Calculated properties

DFT (PBEsol) gives Zn2Ni3Mn (10-10) [P-3m1, no. 164] (3.5 Å film) (remark: doubtful: the result may have an error that comes from the set-up or the analysis) a largest spin moment on one atom of 3.662 μB.

HSE06 hybrid DFT gives La replacing Sr (LaSr) in double perovskite NbCoSr2O6 [Fm-3m, no. 225] (1 in 8) a largest spin moment on one atom of 2.317 μB.

r²SCAN+rVV10 gives W replacing Cu (WCu) in 3R-CuLaO2 (1 in 8) (remark: doubtful: differences from other cells or methods may come from unequal k-meshes, smearings or other settings) a largest spin moment on one atom of 0.456 μB.

LDA+U predicts that Na3Fe3Se6HO23 [P1] has a largest spin moment on one atom of 4.087 μB.

DFT-LDA gives a neutral Hf self-interstitial (Hf_i) in Zr2Hf2S7Se [P3m1, no. 156] (48-atom cell) a largest spin moment on one atom of 0.000 μB.

r2SCAN meta-GGA predicts that Au replacing Cu (AuCu) in kaliochalcite (KH3Cu2S2O10) (1 in 4) has a largest spin moment on one atom of 0.722 μB.

HISS predicts that Zn replacing Al (ZnAl) in AlNi2O4 [I41/amd, no. 141] (1 in 4) (remark: doubtful: the run may have ended in a false, metastable or unconverged electronic or spin state) has a largest spin moment on one atom of 1.593 μB.

HSE06 hybrid DFT predicts that FeCa4O5 (100) [I4/m, no. 87] (11.0 Å film) has a largest spin moment on one atom of 3.585 μB.

DD-RSH-CAM gives a neutral As vacancy in CsRb2Au3As2 [R-3m] (32-atom cell) a largest spin moment on one atom of 0.017 μB.

HSE06 hybrid DFT gives a (110) film of RhCu4Al5 (about 9 Å thick ({310} on the underlying cubic axes), with Co for the outermost Cu) (remark: doubtful) a largest spin moment on one atom of 1.816 μB.

PBEsol+SOC predicts that Cs2KCr3Te6 [C2/m] has a largest spin moment on one atom of 3.153 μB and a largest orbital moment on one atom, in size of 0.022 μB.

r2SCAN meta-GGA predicts that neutral antisite Sb on the I sublattice (SbI) in MnKSbI6 [P312, no. 149] (27-atom cell) has a largest spin moment on one atom of 4.441 μB.

DFT (PBEsol) gives Ga substituting for Pb in PbZrO3 [Imma] (1 in 8) (remark: doubtful: differences from other cells or methods may come from unequal k-meshes, smearings or other settings) a largest spin moment on one atom of 0.172 μB.

PBEsol+SOC predicts that USeTe (110) [Pnma, no. 62] (3.7 Å film) has a largest spin moment on one atom of 1.914 μB and a largest orbital moment on one atom, in size of 3.590 μB.

r2SCAN meta-GGA predicts that Mn2Rb3Br7 [I4/mmm, no. 139] (remark: not the ground state) has a largest spin moment on one atom of 4.616 μB.

optPBE-vdW predicts that MnAg2I4 [P-42m, no. 111] has a largest spin moment on one atom of 4.232 μB.

r2SCAN meta-GGA gives NiAgSO4F [P-1, no. 2] a largest spin moment on one atom of 1.721 μB.

HSE06 hybrid DFT predicts that Ir replacing W (IrW) in wolframite-type magnesium tungstate [P2/c, no. 13] (1 in 8) (remark: doubtful: two programs disagree under PBEsol) has a largest spin moment on one atom of 1.239 μB.

DFT (PBEsol) predicts that U4N4ICl3 [I4mm, no. 107] has a largest spin moment on one atom of 1.963 μB.

Experimentally, YbCrO3 (Pnma) has an ordered moment of 2.8 μB (orthorhombic perovskite, for Cr, neutron diffraction). r2SCAN meta-GGA gives orthorhombic perovskite ytterbium chromite (remark: 4f levels left out; 4f moments left out) a largest spin moment on one atom of 2.816 μB.

HSEsol predicts that Pb2RuKO6 (010) [P21/c, no. 14] (6.3 Å film) has a largest spin moment on one atom of 0.810 μB.

DFT (PBEsol) predicts that Rb2NaMnO4 [P21/m] has a largest spin moment on one atom of 1.444 μB.

N12 predicts that Rb substituting for Ba in rhombohedral BaTiO3 [R3m] (1 in 9) has a largest spin moment on one atom of 0.042 μB.

Measurements on Cr5Ba5O14 (P-3m1) find an ordered moment of 2.1 μB (5-layer polytype, for Cr, 5 K, neutron powder diffraction). LDA+U predicts that Cr5Ba5O14 [P-3m1, no. 164] (remark: not the ground state) has a largest spin moment on one atom of 2.751 μB.

DFT (PBEsol) gives a neutral W vacancy (next to 3 S and 3 Se) in W2Mo3S6Se4 [Cm] (30-atom cell) a largest spin moment on one atom of 0.000 μB.

BLYP predicts that the (110) surface of MgMnAu2 [P4/mmm] (4.5 Å film) has a largest spin moment on one atom of 4.154 μB.

r²SCAN+rVV10 gives the (0001) surface of NaMnCl3 [R-3] (12.3 Å film) (remark: doubtful: the result may have an error that comes from the set-up or the analysis) a largest spin moment on one atom of 4.549 μB.

MS1 gives neutral H in an interstitial position (H_i) in InLaF6 [Fm-3m, no. 225] (32-atom cell) (remark: doubtful: differences from other cells or methods may come from unequal k-meshes, smearings or other settings) a largest spin moment on one atom of 0.384 μB.

TASK gives vanadium replacing Pt in tetragonal platinum(II) sulfide (1 in 16) a largest spin moment on one atom of 2.663 μB.

HISS gives Mo replacing Ge (MoGe) in CaIrO3-type magnesium metagermanate (1 in 6) (remark: doubtful: differences from other cells or methods may come from unequal k-meshes, smearings or other settings) a largest spin moment on one atom of 1.260 μB.

DD-r²SCANH predicts that neutral F in an interstitial position (F_i) in Ba4P2S [I41/amd, no. 141] (28-atom cell) (remark: doubtful: differences from other cells or methods may come from unequal k-meshes, smearings or other settings) has a largest spin moment on one atom of 0.243 μB.

DFT (PBEsol) predicts that AgCeGe (11-20) [P63mc, no. 186] (9.0 Å film) has a largest spin moment on one atom of 0.860 μB.